{"compound": "AlGeTe", "space_group": "No. 166", "method": "HSE06", "calculated VBM–CBM gap [eV]": 1.28}
{"compound": "TlGa2AsSe6", "space_group": "P1", "method": "HSE06", "calculated VBM–CBM gap [eV]": 1.91}
{"compound": "BiRbS2", "space_group": "No. 15", "method": "G0W0 with spin-orbit coupling", "calculated VBM–CBM gap [eV]": 2.55, "expt.": "BiRbS2 (R-3m): band gap 1.36 eV (300 K, thermal gap)"}
{"compound": "Hg3AgTe3I", "space_group": "No. 8", "method": "HSE06+D3", "calculated VBM–CBM gap [eV]": 0.50}
{"compound": "RhMgKF6", "space_group": "No. 33", "method": "rev-vdW-DF2", "calculated VBM–CBM gap [eV]": 1.88}
{"compound": "ZrP2S6", "space_group": "No. 84", "method": "HSE06+D3", "calculated VBM–CBM gap [eV]": 2.56}
{"compound": "Ti2Nd2O7", "space_group": "No. 2", "method": "HSE06", "remark": "4f levels left out", "calculated VBM–CBM gap [eV]": 4.61}
{"compound": "Bi2TlKS4", "space_group": "No. 74", "method": "HSE06", "calculated VBM–CBM gap [eV]": 0.59}
{"compound": "ZrSeS", "space_group": "No. 156", "method": "DD-RSH-CAM with spin-orbit coupling", "calculated VBM–CBM gap [eV]": 0.96, "expt.": "ZrSeS (alloy, P-3m1): band gap 1.32 eV (optical absorption)"}
{"compound": "Sn2Rb2O3", "space_group": "No. 59", "method": "HSE06", "calculated VBM–CBM gap [eV]": 1.91}
{"compound": "Ca2SrSb2", "space_group": "No. 164", "method": "an optimally tuned hybrid with spin-orbit coupling", "calculated VBM–CBM gap [eV]": 2.02}
{"compound": "CrSeBr", "space_group": "Pmmn", "method": "HSE06", "calculated VBM–CBM gap [eV]": 1.06}